First-principles data

TlCrP2O7 (space group P2_1/c) by r2SCAN+U -> Pugh's ratio B/G 1.45, longitudinal sound velocity 5.22 km/s, shear-wave speed c_s 3.13 km/s, average sound speed v_avg 3.46 km/s, Debye temperature θ_D 434 K, κ_ph,min 1.1 W/m-K
manganese distannide (space group Fddd) by r2SCAN meta-GGA (remark: metallic, and in good metals electrons carry most of the heat) -> Pugh's ratio B/G 1.35, longitudinal sound velocity 3.73 km/s, shear-wave speed c_s 2.27 km/s, average sound speed v_avg 2.51 km/s, Debye temperature θ_D 272 K, κ_ph,min 0.61 W/m-K
Mn3Pd20P6 (space group Fm-3m) by r2SCAN meta-GGA (remark: metallic, and in good metals electrons carry most of the heat) -> Pugh's ratio B/G 4.13, longitudinal sound velocity 4.84 km/s, shear-wave speed c_s 2.07 km/s, average sound speed v_avg 2.34 km/s, Debye temperature θ_D 283 K, κ_ph,min 0.83 W/m-K
K3PtH5 (space group P4/mbm) by r2SCAN meta-GGA -> Pugh's ratio B/G 1.85, longitudinal sound velocity 3.16 km/s, shear-wave speed c_s 1.77 km/s, average sound speed v_avg 1.97 km/s, Debye temperature θ_D 227 K, κ_ph,min 0.56 W/m-K
HfSeS (space group P3m1) by r2SCAN+rVV10 -> Pugh's ratio B/G 1.42, longitudinal sound velocity 3.25 km/s, shear-wave speed c_s 1.96 km/s, average sound speed v_avg 2.16 km/s, Debye temperature θ_D 224 K, κ_ph,min 0.48 W/m-K
HfZrFeRu (space group F-43m) by r2SCAN meta-GGA (remark: metallic, and in good metals electrons carry most of the heat) -> Pugh's ratio B/G 2.23, longitudinal sound velocity 5.05 km/s, shear-wave speed c_s 2.67 km/s, average sound speed v_avg 2.99 km/s, Debye temperature θ_D 349 K, κ_ph,min 0.89 W/m-K
CaZnGa2Al (space group I-4m2) by r2SCAN meta-GGA (remark: metallic, and in good metals electrons carry most of the heat) -> Pugh's ratio B/G 1.28, longitudinal sound velocity 5.42 km/s, shear-wave speed c_s 3.36 km/s, average sound speed v_avg 3.70 km/s, Debye temperature θ_D 412 K, κ_ph,min 0.95 W/m-K
zinc oxide (space group P3m1) by r2SCAN meta-GGA -> Pugh's ratio B/G 3.59, longitudinal sound velocity 5.99 km/s, shear-wave speed c_s 2.70 km/s, average sound speed v_avg 3.05 km/s, Debye temperature θ_D 398 K, κ_ph,min 1.2 W/m-K; vs observed: ZnO (P63mc): longitudinal speed of sound 6.4 km/s (300 K), transverse speed of sound 2.84 km/s (Voigt-Reuss-Hill average of measured elastic constants); ZnO (wurtzite, P63mc): Debye temperature 415.8 K (single crystal, 293 K, from elastic constants, ultrasonic pulse)
TaPd7 (space group I4/mmm) by r2SCAN meta-GGA (remark: metallic, and in good metals electrons carry most of the heat) -> Pugh's ratio B/G 2.53, longitudinal sound velocity 4.88 km/s, shear-wave speed c_s 2.48 km/s, average sound speed v_avg 2.78 km/s, Debye temperature θ_D 335 K, κ_ph,min 0.90 W/m-K
SrPd2Al9 (space group I4_1/amd) by r2SCAN meta-GGA (remark: metallic, and in good metals electrons carry most of the heat) -> Pugh's ratio B/G 2.68, longitudinal sound velocity 5.66 km/s, shear-wave speed c_s 2.83 km/s, average sound speed v_avg 3.17 km/s, Debye temperature θ_D 365 K, κ_ph,min 0.94 W/m-K
Nb3CSb (space group Cmcm) by r2SCAN meta-GGA (remark: metallic, and in good metals electrons carry most of the heat) -> Pugh's ratio B/G 2.35, longitudinal sound velocity 5.67 km/s, shear-wave speed c_s 2.96 km/s, average sound speed v_avg 3.31 km/s, Debye temperature θ_D 388 K, κ_ph,min 1.0 W/m-K
Ti2CrNiRh2Al2 (space group P-4m2) by r2SCAN meta-GGA (remark: metallic, and in good metals electrons carry most of the heat) -> Pugh's ratio B/G 2.15, longitudinal sound velocity 6.29 km/s, shear-wave speed c_s 3.37 km/s, average sound speed v_avg 3.76 km/s, Debye temperature θ_D 469 K, κ_ph,min 1.3 W/m-K
AgCuF6 (space group R-3) by r2SCAN meta-GGA -> Pugh's ratio B/G 1.09, longitudinal sound velocity 3.87 km/s, shear-wave speed c_s 2.49 km/s, average sound speed v_avg 2.73 km/s, Debye temperature θ_D 351 K, κ_ph,min 0.92 W/m-K
LaMg2GeSi (space group I4mm) by r2SCAN meta-GGA (remark: metallic, and in good metals electrons carry most of the heat) -> Pugh's ratio B/G 1.53, longitudinal sound velocity 5.35 km/s, shear-wave speed c_s 3.16 km/s, average sound speed v_avg 3.50 km/s, Debye temperature θ_D 372 K, κ_ph,min 0.83 W/m-K
gallium (space group Cmce) by r2SCAN meta-GGA (remark: metallic, and in good metals electrons carry most of the heat) -> Pugh's ratio B/G 1.53, longitudinal sound velocity 4.45 km/s, shear-wave speed c_s 2.63 km/s, average sound speed v_avg 2.92 km/s, Debye temperature θ_D 324 K, κ_ph,min 0.75 W/m-K; vs observed: mean speed of sound 2.965 km/s (single crystal, 4.2 K), Debye temperature 325 K (compiled low-temperature limit)
Sc4RhPt2Zn (space group R-3m) by r2SCAN meta-GGA (remark: metallic, and in good metals electrons carry most of the heat) -> Pugh's ratio B/G 2.51, longitudinal sound velocity 4.79 km/s, shear-wave speed c_s 2.44 km/s, average sound speed v_avg 2.74 km/s, Debye temperature θ_D 314 K, κ_ph,min 0.80 W/m-K